crystal	symmetry	system	method	remark	theoretical band gap [eV]	experiment
Ga5ScN6	Cm	-	vdW-DF-C09	-	2.0	-
TbYAl4	P6/mmm	-1.2% biaxial strain in the (11-20) plane	DFT (PBEsol)	-	0.0	-
MgCdSc4O8	F-43m	with the lattice vectors of MgCdIn4O8	DFT (PBEsol)	-	3.2	-
ordered Mg0.5Cd0.5Te	P3m1	-	DFT (r2SCAN)	-	1.8	-
In2Ga3AlN6	Pm	ε_biax = +1.5% in the (001) plane, all other strains zero	PBE+D3	-	0.5	-
barium fluorotitanate	P2/m	-	DFT (r2SCAN)	doubtful	1.6	-
4H-ZnS	P63mc	-	DFT (PBE)	-	2.3	band gap 3.85 eV (4H)
LiScZn2O4	P4/mmm	-	TPSS	-	0.0	-
ordered Zr0.75Hf0.25O2	Amm2	-	DFT (PBE)	-	4.1	-
LaAs	P63/mmc	started as wurtzite	PBE+D3	-	0.0	-
MnRuAs	P-62m	at a pressure of 1.5 GPa	DFT (PBEsol)	-	0.0	-
gray antimony (Sb)	-	uniaxially strained by -0.5% along [11-20]	DFT (PBEsol)	-	0.0	unstrained Sb (amorphous): band gap 0.1 eV
cubic BaSnO3	Pm-3m	-	HSE06@PBE	-	2.9	band gap 3.1 eV (perovskite)
antifluorite dipotassium monosulfide	-	-	GW (G0W0@PBE)	-	4.3	-
2H-WSe2	P63/mmc	+1% biaxial strain in the (0001) plane	HSE06@PBE	-	1.3	unstrained WSe2 (2H, P63/mmc): band gap 1.2 eV (bulk, indirect)
MoSeTe	P-3m1	-	DFT (LDA)	-	0.4	-
Ga2AlAs3	Imm2	+0.8% uniaxial strain along [010]	HSE06@PBE	-	1.3	-
W2Mo2S7Se	P3m1	(0001)-plane biaxial strain: +1%	HSE06@PBE	-	1.0	-
sodium metagallate	P4/mmm	-	DFT (PBE)	-	0.0	-
ordered SnS0.25Se0.75	Pm	-	DFT (PBEsol)	-	0.5	SnS0.25Se0.75 (alloy, Pnma): band gap 0.99 eV (77 K)
HfSSe	-	2D form	hybrid DFT (HSE06)	-	1.4	-
ordered Sn0.5Ge0.5Se	Pmc2_1	(001)-plane biaxial strain: -1.5%	GW (G0W0@PBEsol)	-	0.6	-
akimotoite (MgSiO3)	R-3	-	PBE0@PBE	-	8.6	MgSiO3 (enstatite, Pbca): band gap 8.8 eV (300 K, normal-incidence specular reflectance)
Ga4TeSeS2	P3m1	-3% biaxial strain in the (0001) plane, other dimensions held	PBE0	-	1.4	-